First-principles data

silver tantalum sulfide (Ag3TaS4) (P-43m) by HSE06 -> calculated band-gap energy 2.75 eV
Ba5ClO15Re3 (P63cm) by HSE06 -> calculated band-gap energy 4.22 eV
strontium vanadium nitride (SrVN2) (P4/nmm) by r2SCAN -> atomic volume 13.9 Å3/atom
Sc-Tl-Ga compound Sc2TlGa5 (Cmmm) by r2SCAN -> atomic volume 18.3 Å3/atom
double perovskite AgAsCl6Cs2 by r2SCAN -> theoretical density 3.86 g/cc, formation energy with respect to competing phases 1 meV per atom, atomization energy per atom 2.92 eV per atom
Ba2Cl2O4Pd3 (I4/mmm) by r2SCAN -> formation energy per atom -1.54 eV per atom
Fe-Co-Al compound Fe3Co4Al (P4/mmm) by r2SCAN -> max. atomic moment 3.07 Bohr magnetons, spontaneous magnetization 1.90 T, magnitude of the spin polarization at the Fermi level 75 %, FM stabilisation energy against the most favourable competing order 250 meV per magnetic atom
VMo(BO3)2 (R-3) by r2SCAN+U -> formation energy per atom -2.51 eV per atom
beta-BiKP2Se6 by PBE -> atomic volume 29.3 Å3/atom [lab value: volume 27.13 Å³/atom (diffraction)]
Bi2CaO4Xe (P4/mmm) by r2SCAN+rVV10 -> B_0 31 GPa
silver mercury iodide (Ag2HgI4) (I-4) by a fit to the RPA's screening (on r2SCAN's bands) -> screening parameter 1.16 Å⁻¹
lithium nickel titanium oxide (Li3Ni4TiO8) (C2/m) by r2SCAN -> calculated band-gap energy 0.00 eV